First-principles data

MoCrSb4 in Cm, -1.2% biaxial strain parallel to (001) | r2SCAN meta-GGA | magnetic moment 0.00 μ_B/atom
MgLa2FeO6 in R-3 | HSE06 hybrid DFT | magnetic moment 0.20 μ_B/atom
Ta2Nb2TiN5 in P-6m2 | PET-OMat-S (machine-learned potential) | Voigt–Reuss–Hill shear modulus 205.8 GPa | Hill-averaged Young's modulus 505.5 GPa | stiffness matrix element C11 580.9 GPa | stiffness matrix element C12 170.3 GPa | stiffness matrix element C13 139.2 GPa | stiffness matrix element C33 737.3 GPa
PdSn4 in Ccce, under uniaxial strain of +2% in the [100] direction | MS1 (remark: doubtful: the cell may not be fully relaxed) | cell volume per atom 23.8 A^3/atom; vs experiment: unstrained PdSn4 (Ccce): volume 23.55 Å³/atom (diffraction)
Cd7STe6 in I-4m2 | mBEEF | electron effective mass m* 0.10 m₀
CuGaSiTe4 in I-4 | DD-RSH-CAM | calculated bandgap energy 1.80 eV
Mg2PbF6 in P-31m | GGA-PBEsol | lowest optical-branch frequency at the BZ center (negative for an imaginary mode) 83.93 cm-1
TiS2 in P63/mmc | r2SCAN+D3(BJ) | reflectivity R(λ = 589 nm) 27.65 % | refractive index n (λ = 589 nm) 2.857 | extinction coefficient κ (λ = 589 nm) 0.959 | refractive index n (λ = 193 nm) 1.221 | extinction coefficient κ (λ = 193 nm) 1.822; vs experiment: TiS2 (P-3m1): refractive index 3.7
YbScRh2Te2 in P-4m2, +1% biaxial strain in the (001) plane, other dimensions held | PET-OMat-S (machine-learned potential) | energy relative to the unstrained structure 3.258 meV/atom | direction-averaged in-plane stress σip (positive for tension) 2.267 GPa
Ni3Zn2Sn in P-3m1 | r2SCAN meta-GGA | density of states within about 0.2 eV of the Fermi energy 0.482 states/eV per atom
Sr2ScPt4Ga3 in P-4m2 | SevenNet-l3i5 (machine-learned potential) | E_form -0.93 eV atom⁻¹
C16F8I2 in P21/c | PBEsol+D3 | electron effective mass m* 2.77 m₀
TiMoS2Te2 in P-6m2, with the lattice vectors of ZrMoS2Te2 | DFT-LDA | density of states within about 0.2 eV of the Fermi energy 0.696 states/eV per atom | maximum atom-resolved spin moment 0.000 Bohr magnetons
Ga3Al5P7As in R3m, +0.75% biaxial strain parallel to (0001) | HSE06 hybrid DFT | a-axis lattice constant 3.910 angstrom | unit-cell parameter c 75.82 angstrom | density 3.155 g/cm^3 | mean nearest-neighbor separation 2.373 angstrom | shortest center-to-vertex distance in the Ga coordination polyhedron 2.371 angstrom | d_max from Ga to its first coordination shell 2.386 angstrom
FeAlO4 in P21/c | GGA-PBEsol (remark: not the ground state) | magnetic moment 0.50 μ_B/atom
Na3TaF8 in C2/c, 4 GPa | DFT-LDA | cell volume per atom 10.9 A^3/atom; vs experiment: Na3TaF8 (C2/c) at ambient pressure: volume 12.42 Å³/atom (diffraction)
Mg2SnSe4 in I-42m | GGA-PBEsol (remark: without LO-TO splitting) | ω_max(Γ) 278 cm-1
Sc3Au5 in P4/mmm | r2SCAN meta-GGA | density of states within about 0.2 eV of the Fermi energy 0.479 states/eV per atom
Ba2UNiO6 in Fm-3m | r2SCAN meta-GGA (remark: doubtful) | hole effective mass (harmonic mean over directions) 1.365 m₀
Na4Ga3Ge in Pmm2 | GGA-PBEsol | cell volume per atom 26.0 A^3/atom
CsRbPdSi2 in P3m1 | HSE06 hybrid DFT | calculated direct gap Eg,dir 0.970 eV | hole effective mass (harmonic mean over directions) 0.648 m₀
Sc4AsS3 in I4/mmm | r2SCAN meta-GGA | cell volume per atom 18.5 A^3/atom
ZnAsP in I212121 | PBEsol+D3 | hole effective mass (harmonic mean over directions) 0.209 m₀
WCoPt2 in P4/mmm | r2SCAN meta-GGA (remark: not the ground state; doubtful: it includes the strain energy of another functional's geometry) | E_form -0.01 eV atom⁻¹